First-principles data

AsP3Rh6Sc (space group P-6, hexagonal) was studied in MACE-MPA-0 (machine-learned potential), where its c44 equals 19.86 GPa. AsGa5N4 (space group R3m, rhombohedral) was studied in GFN1-xTB (tight binding), where its c44 equals 29.99 GPa, its Poisson's ratio (Hill) equals 0.298, its empirical Vickers hardness estimate equals 5.720 GPa, its polycrystalline longitudinal elastic wave velocity v_l equals 4.987 km/s, its v_t (polycrystal) equals 2.673 km/s and its θ_D from elastic constants equals 360.2 K. Within MACE-MPA-0 (machine-learned potential), K2La2O10Si3 (space group I4/mmm, tetragonal) is found to have a c44 of 55.06 GPa, a Poisson's ratio (Hill) of 0.245, a polycrystalline longitudinal elastic wave velocity v_l of 6.655 km/s, a v_t (polycrystal) of 3.869 km/s and a θ_D from elastic constants of 559.0 K. CaMg2Sb2 (space group P-3m1, trigonal) was studied in SevenNet-l3i5+D3(BJ) (machine-learned potential), where its c44 equals 22.58 GPa, its Poisson's ratio (Hill) equals 0.298, its polycrystalline longitudinal elastic wave velocity v_l equals 4.202 km/s, its v_t (polycrystal) equals 2.254 km/s and its θ_D from elastic constants equals 248.1 K. Experimentally, it has a longitudinal speed of sound of 4.33 km/s (polycrystal) and a transverse speed of sound of 2.716 km/s (polycrystal). Within PET-OMat-S (machine-learned potential), CoAg2Cu5 (space group P3m1) is found to have a c44 of 34.39 GPa. Within PET-OMat-S (machine-learned potential), CoGa2Te4 (space group P-42m, tetragonal) is found to have a c44 of 18.88 GPa, a max. Γ phonon freq. (computed cell) of 216.7 1/cm, a Poisson's ratio (Hill) of 0.302, a polycrystalline longitudinal elastic wave velocity v_l of 3.025 km/s, a v_t (polycrystal) of 1.610 km/s and a θ_D from elastic constants of 171.0 K. Within MACE-MPA-0 (machine-learned potential), Co2KLaO6 (space group P4/mmm, tetragonal) is found to have a c44 of 82.68 GPa, a Poisson's ratio (Hill) of 0.332, a polycrystalline longitudinal elastic wave velocity v_l of 5.968 km/s, a v_t (polycrystal) of 2.991 km/s and a θ_D from elastic constants of 441.9 K. MgHgSeTe (space group P3m1) was studied in PET-OMat-S (machine-learned potential), where its c44 equals 11.41 GPa, its Poisson's ratio (Hill) equals 0.336, its polycrystalline longitudinal elastic wave velocity v_l equals 3.151 km/s, its v_t (polycrystal) equals 1.566 km/s and its θ_D from elastic constants equals 165.0 K.